{"formula": "CdHgS2", "sg": "P-4m2", "case": "at 2 GPa", "xc": "HSE", "remark": "without LO-TO splitting", "top optical phonon [cm-1]": 295}
{"formula": "CsOsF6", "sg": "R-3m", "case": "+3.6% shear strain between [1-100] and [11-20]", "xc": "DFT-LDA", "largest spin moment on one atom [μB]": 2.018, "energy relative to the unstrained cell [meV/atom]": 1.012, "shear stress [GPa]": 0.540}
{"formula": "rhombohedral vanadium sesquioxide", "case": "-3% (10-10) biaxial strain", "xc": "r²SCAN", "remark": "doubtful", "lowest optical phonon at the zone centre (negative if imaginary) [cm⁻¹]": 228.6}
{"formula": "orthorhombic V6Mo3MnCr2", "sg": "Cmmm", "case": "under uniaxial strain of +2.4% in the [010] direction", "xc": "HSE", "volume [Å³/atom]": 13.0}
{"formula": "monoclinic MgGa2Se2Te2", "sg": "C2", "case": "+1% (100) biaxial strain", "xc": "HSE", "computed band gap [eV]": 2.28}
{"formula": "triclinic CuC2N2Se2", "sg": "P-1", "xc": "HISS", "net moment [μB/atom]": 0.14}
{"formula": "monoclinic ordered Sn0.5Ge0.5Se0.5S0.25Te0.25", "sg": "Pm", "xc": "HSE", "computed band gap [eV]": 0.81}
{"formula": "SrC2-II", "sg": "C2/c", "xc": "DFT-LDA", "volume [Å³/atom]": 18.0, "experiment": "volume = 19.25 Å³/atom (diffraction)"}